First-principles data

According to DFT (PBEsol), O6 Pb1 Sb2 (P-31m) (under biaxial strain of +1.6% in the (10-10) plane) has a lowest optical phonon frequency at Γ (imaginary shown as negative) of 61.85 cm^-1, a one-third of the trace of the high-frequency dielectric tensor of 4.530 and a mean long-wavelength refractive index of 2.128. In experiments on unstrained O6 Pb1 Sb2 (P-31m), the refractive index is 1.92 (at 589 nm, along c, immersion in Cargille liquids). At the DFT (PBE) level, O3 S3 W2 (Cmmm) (remark: doubtful: it includes the strain energy of another functional's geometry) shows a formation energy per atom of -1.05 eV per atom. At the HSE06 hybrid DFT level, a sheet of Ge1 Sc2 Te4 shows a calculated E<sub>gap</sub> of 1.37 eV. According to DFT (PBEsol), C5 Nb4 Ta1 (C2/m) has a mean C-site bond distance (CN = 6) of 2.223 Å. According to DFT (PBEsol), H4 Rb1 Sc1 (I-4m2) has a mean atomic volume of 15.7 Å3/atom. At the RPBE level, CsCl-type NiSi shows a B<sub>0</sub> of 163 GPa. When NiSi (Pnma) is measured, the bulk modulus is 165 GPa (powder, 300 K, synchrotron X-ray diffraction in a diamond anvil cell). According to DFT-LDA, Cl1 Cu1 Mg1 P1 (R3m) has a D(E) averaged from about 0.2 eV below to about 0.2 eV above E<sub>F</sub> of 0.265 states/eV per atom and a mean magnitude of the group velocity on the Fermi surface of 6.239 10⁵ m/s. According to MACE-MPA-0 (machine-learned potential), gamma-CuI has a shear modulus (VRH average) of 13.78 GPa, a VRH Young's modulus of 36.90 GPa, a C<sub>11</sub> of 49.30 GPa, a C<sub>12</sub> of 32.69 GPa, a C<sub>44</sub> of 19.34 GPa and a Poisson's ratio (Voigt–Reuss–Hill average) of 0.339. In experiments on CuI (F-43m), the C11 is 45.1 GPa (sphalerite), the C12 is 30.7 GPa (sphalerite) and the C44 is 18.2 GPa (sphalerite).